DFT results

Within LDA, Ni₃Ga (Pm-3m) is found to have a net moment of 0.00 μB/atom. Experimentally, Ni3Ga (Pm-3m) has a saturation moment per atom of 0.122 μB (doped with 1 at.% Fe; printed per Fe atom, magnetization).

Within r²SCAN+rVV10, Rb2PdCuF6 (Fm-3m) is found to have a net moment of 0.10 μB/atom.

Within HSE06, MoTlOCl4 (C2) (-1.5% biaxial strain in the (100) plane) is found to have a net moment of 0.14 μB/atom.

antiperovskite Mn₃ZnN (Pm-3m) was studied in LDA (VWN), where its net moment equals 1.39 μB/atom.

FeCuZn₆ (P4/mmm) was studied in LDA (remark: not the ground state), where its net moment equals 0.21 μB/atom.

Within LDA, BaNi₂Sn₂O₇ (I4/mmm) (remark: not the ground state) is found to have a net moment of 0.30 μB/atom.

CoPt3O6 (Cmmm) (at 2 GPa) was studied in r²SCANh (remark: not the ground state), where its net moment equals 0.30 μB/atom.

CsKBaMnBr₆ (P3m1) was studied in SCAN+rVV10, where its net moment equals 0.50 μB/atom.

MgMn3SeSTe2 (Pm) (on the lattice of MgCd3SeSTe2) was studied in HLE17, where its net moment equals 1.88 μB/atom.

CsCl-type MnZn was studied in r²SCAN, where its net moment equals 1.92 μB/atom.

Fe8Co2GaSn (I4/mmm) was studied in PBEsol, where its net moment equals 1.63 μB/atom.

Within LDA, Ni₃AgN (Pm-3m) (+3% biaxial strain parallel to (001), zero out-of-plane strain) is found to have a net moment of 0.00 μB/atom.

Within HSE06, MnFeB2 (Amm2) (+4.5% biaxial strain in the (001) plane, other dimensions held) is found to have a net moment of 1.37 μB/atom. Experiment gives unstrained MnFeB2 (alloy, Pnma) a saturation moment per atom of 0.6816 μB (magnetometry).

SrCuCl4 (I4/mcm) was studied in HSE06 (remark: not the ground state), where its net moment equals 0.17 μB/atom.

FeInAl2 (I4/mmm) was studied in r²SCAN, where its net moment equals 0.69 μB/atom.

ZrFe₄Au (F-43m) (biaxially strained by -1% in the (001) plane) was studied in PBEsol, where its net moment equals 1.24 μB/atom.

Mn₂CuSi (P4/mmm) was studied in PBEsol+SOC, where its net moment equals 1.20 μB/atom.

NbAgCo₃Ni (R3m) (biaxially strained by +0.75% in the (0001) plane) was studied in PBEsol, where its net moment equals 0.38 μB/atom.

Within PBEsol, TaV₃S₄Se₄ (P3m1) is found to have a net moment of 0.23 μB/atom.

Mn₂Bi (P4/nmm) was studied in MS-B86bl (remark: not the ground state), where its net moment equals 2.55 μB/atom.

Within LDA, TiAg₃ (P6₃/mmc) is found to have a net moment of 0.06 μB/atom.

Within r²SCAN+D4, CuC₄N₂H₄Cl₂ (C2/m) is found to have a net moment of 0.08 μB/atom.

VInO₂ (R-3m) was studied in PBEsol+SOC, where its net moment equals 0.43 μB/atom.

Within HISS, YMn₂Ga₂C (P4/mmm) (-2% [100] uniaxial strain) is found to have a net moment of 1.02 μB/atom.

Within SCAN+rVV10, K₂MnCl₅Br (I4mm) is found to have a net moment of 0.33 μB/atom.

Co₃Ge (Pm-3m) was studied in PBEsol+SOC, where its net moment equals 0.77 μB/atom.

Within r²SCAN+SOC, Zr₄FeNi (P4/mmm) is found to have a net moment of 0.21 μB/atom.

Within mBEEF, Mn₂Fe₄Al₃Sn₃ (Imm2) is found to have a net moment of 1.09 μB/atom.

W₂MnS₄Se₂ (P3m1) was studied in r²SCAN+rVV10 (remark: not the ground state), where its net moment equals 0.33 μB/atom.

TlFeB₂O₆ (R-3) was studied in mTASK (remark: not the ground state), where its net moment equals 0.50 μB/atom.

Within LDA, FeBi2 (I4/mcm) is found to have a net moment of 0.69 μB/atom.

Within LDA, CoPb₂I₆ (C2/m) is found to have a net moment of 0.33 μB/atom.